{"compound": "hexagonal La₃NiAlS₇", "space_group": "P6₃", "system": "phosphorus replacing sulfur (site 3 of 3), 1 in 28", "method": "r2SCAN meta-GGA", "remark": "not the ground state", "calculated max. energy gap near E_F [eV]": 0.662, "calculated energy separation between the highest filled and lowest empty states [eV]": 0.662}
{"compound": "tetragonal distrontium stannate", "space_group": "P4₂/ncm", "system": "bromine replacing oxygen (site 3 of 3), 1 in 16", "method": "DFT (PBEsol)", "calculated max. energy gap near E_F [eV]": 1.946, "calculated energy separation between the highest filled and lowest empty states [eV]": 0.000, "expt.": "undoped Sr2SnO4 (Cmce): optical gap = 4.6 eV (roughly, at an unstated temperature, by optical absorption)"}
{"compound": "monoclinic Cd₂Hg₂SSe₃", "space_group": "Pm", "system": "tellurium replacing selenium (site 1 of 3), 1 in 12", "method": "HSE06 hybrid DFT", "calculated max. energy gap near E_F [eV]": 0.629, "calculated energy separation between the highest filled and lowest empty states [eV]": 0.629}
{"compound": "PtS", "space_group": "P42/m", "method": "DSH", "calculated max. energy gap near E_F [eV]": 1.255, "calculated energy separation between the highest filled and lowest empty states [eV]": 1.255, "expt.": "PtS (P42/mmc): band gap = 1.4 eV (powder, diffuse reflectance)"}
{"compound": "monoclinic Ga₅Al₃P₂As₆", "space_group": "Pm", "system": "germanium replacing gallium (site 5 of 5), 1 in 10", "method": "DFT (PBEsol)", "calculated max. energy gap near E_F [eV]": 0.233, "calculated energy separation between the highest filled and lowest empty states [eV]": 0.000}
{"compound": "tetragonal LiCu₂TaSe₄", "space_group": "P4̄2m", "system": "chlorine replacing selenium, 1 in 16", "method": "r2SCAN meta-GGA", "calculated max. energy gap near E_F [eV]": 1.179, "calculated energy separation between the highest filled and lowest empty states [eV]": 0.335}
{"compound": "monoclinic Li₈TeSe₃O₁₆", "space_group": "P2", "system": "neutral lithium vacancy defect (site 2 of 5), 28-atom cell", "method": "mBJ", "calculated max. energy gap near E_F [eV]": 3.428, "calculated energy separation between the highest filled and lowest empty states [eV]": 3.428}
{"compound": "Zn8S3Se4Te", "space_group": "Pm", "system": "neutral Se interstitial, 32-atom cell", "method": "DFT (PBEsol)", "calculated max. energy gap near E_F [eV]": 0.843, "calculated energy separation between the highest filled and lowest empty states [eV]": 0.843}
{"compound": "orthorhombic BaTa₆O₁₆", "space_group": "Amm2", "method": "OFR2", "calculated max. energy gap near E_F [eV]": 2.325, "calculated energy separation between the highest filled and lowest empty states [eV]": 2.325}
{"compound": "monoclinic PdSe₂O₅", "space_group": "C2/c", "system": "silver replacing palladium, 1 in 4", "method": "r2SCAN meta-GGA", "calculated max. energy gap near E_F [eV]": 1.051, "calculated energy separation between the highest filled and lowest empty states [eV]": 0.463}
{"compound": "ceria (cerium(IV) oxide)", "space_group": "Fm3̄m", "system": "neutral interstitial oxygen, 48-atom cell", "method": "RS-DDH", "calculated max. energy gap near E_F [eV]": 3.363, "calculated energy separation between the highest filled and lowest empty states [eV]": 3.363, "expt.": "undoped CeO2 (Fm-3m): band gap = 3.2 eV (approximate value)"}
{"compound": "orthorhombic tantalum(V) oxide", "space_group": "Cmmm", "system": "iron replacing tantalum, 1 in 8", "method": "WC", "remark": "doubtful", "calculated max. energy gap near E_F [eV]": 0.225, "expt.": "undoped Ta2O5 (phase not stated): band gap = 4.0 eV (approximate)"}
{"compound": "triclinic HFeO₂", "space_group": "P1", "system": "neutral oxygen vacancy defect (site 4 of 4), 32-atom cell", "method": "HISS", "calculated max. energy gap near E_F [eV]": 4.376, "calculated energy separation between the highest filled and lowest empty states [eV]": 4.376, "net spin magnetisation per cell [μ_B]": 0.000, "maximum local spin moment [μ_B]": 4.196}
{"compound": "tetragonal Ba₂CuWO₆", "space_group": "I4/mmm", "system": "neutral barium vacancy defect, 30-atom cell", "method": "PBE0", "remark": "doubtful: the moment doesn't fit the electron count, so bands are partly filled on this k-mesh", "calculated max. energy gap near E_F [eV]": 1.169, "calculated energy separation between the highest filled and lowest empty states [eV]": 0.000, "net spin magnetisation per cell [μ_B]": 2, "maximum local spin moment [μ_B]": 0.736}
{"compound": "fergusonite gadolinium orthotantalate", "space_group": "C2/c", "system": "nitrogen replacing oxygen (3-fold site), 1 in 16", "method": "PBE0", "remark": "doubtful", "calculated max. energy gap near E_F [eV]": 3.130}
{"compound": "monoclinic Rb₂CdZn₂S₄", "space_group": "C2/m", "method": "DD-r2SCANH", "calculated max. energy gap near E_F [eV]": 3.803, "calculated energy separation between the highest filled and lowest empty states [eV]": 3.803}